DFT results

1. β-BiFeO$_3$ [Pnma], under 6 GPa pressure: DFT-HSE06 (remark: not the ground state) largest spin moment on one atom 4.237 μB [expt.: BiFeO3 (R3c) at ambient pressure: ordered moment 3.8 μB (for Fe, approximate)]
2. MgNiO$_2$ [Pmmm]: WC largest spin moment on one atom 1.317 μB
3. BaFeSeO6 [C2], spins 90° spiral: LDA+U largest spin moment on one atom 3.271 μB
4. BaFe$_2$Sb$_4$O$_{14}$ [C2/c]: rev-vdW-DF2 largest spin moment on one atom 3.848 μB
5. Ba$_2$WCuO$_6$ [I4/mmm], (001)-plane biaxial strain: +1%: DFT-HSE06 largest spin moment on one atom 0.781 μB
6. Ca2VO4 [I4/mmm]: DFT-HSE06 largest spin moment on one atom 1.012 μB
7. Ca$_2$CoZnO$_2$S$_2$ [P3m1]: TPSS largest spin moment on one atom 2.203 μB
8. FeCu$_3$C$_6$N$_6$ [P-31m], (11-20)-plane biaxial strain: -0.5%: DFT-HSE06 largest spin moment on one atom 0.947 μB
9. FeGaO$_3$ [P6$_3$/mmc], moments aligned ↑↑↓↓: DFT-r2SCAN largest spin moment on one atom 4.169 μB, energy relative to the parallel start -0.742 meV per Fe atom [expt.: FeGaO3 (Pna21): ordered moment 4.5 μB (for Fe, Fe2 site)]
10. Rb$_2$LiCrI$_6$ [P-3m1]: mBJ largest spin moment on one atom 2.802 μB
11. Sr2FeNbO6 [C2/m]: AM05+U+SOC (remark: not the ground state) largest spin moment on one atom 4.289 μB, largest orbital moment on one atom, in size 0.016 μB
12. U2Cu2In [P4/mbm]: DFT-PBEsol (remark: not the ground state; doubtful) largest spin moment on one atom 2.130 μB